| compound | space group | system | functional | remark | result | lab value |
|---|---|---|---|---|---|---|
| SnGe4STe4 | Cm | neutral Te vacancy (site 4 of 4), 30-atom cell | LAK | - | computed highest occupied to lowest unoccupied eigenvalue gap 0.000 eV | - |
| Mg2CdZn3O6 | Cm | - | DFT-PBEsol | - | incompressibility 127 GPa | - |
| cubic BTa | Fm-3m | (001) face, 4.6 Å thick film | DFT-PBEsol | doubtful: it includes the strain energy of another functional's geometry | surface energy per unit area 2.66 J m⁻² | - |
| Ru | - | (0001) slab, ca. 13 Å thick | DFT-PBEsol | - | work function φ 5.14 eV | - |
| tetragonal Al2Cd | I4/mmm | (100) face, 10.6 Å thick film | PW91 | doubtful: it includes the strain energy of another functional's geometry | surface energy per unit area 0.61 J m⁻² | - |
| Bi2Te3 | - | freestanding sheet | GLLB-SC | - | computed energy band gap 1.94 eV | - |
| rhombohedral Pb5Se4Te | R-3m | (11-20) face, 4.4 Å thick film | DFT-PBEsol | - | surface energy per unit area 0.27 J m⁻² | - |
| B11 CuTi | - | - | PET-OMAD-S (machine-learned potential) | - | ΔEf -0.16 eV/atom | formation enthalpy = -19.2 kJ/mol (powder, high-temperature calorimetry) |
| orthorhombic NbS4Ti | Cmmm | - | DFT-PBE | - | atomic volume 20.0 A^3/atom | - |
| LiC | Immm | (100) surface, 5.4 Å film | DFT-r2SCAN | - | surface energy per unit area 0.60 J m⁻² | - |
| Ti5Si3 | P63/mcm | neutral Ti-on-Si antisite, 32-atom cell | DFT-PBEsol | - | mean radial shift ⟨Δr⟩ of the defect's first neighbours (negative if inward) 0.017 Å; maximum host-atom displacement Δr_max 0.192 Å | - |
| orthorhombic Si4TaTi | F222 | - | DFT-r2SCAN | - | near-Fermi-level density of states (DOS, window half-width ≈ 0.4 eV) 0.260 states/eV per atom | - |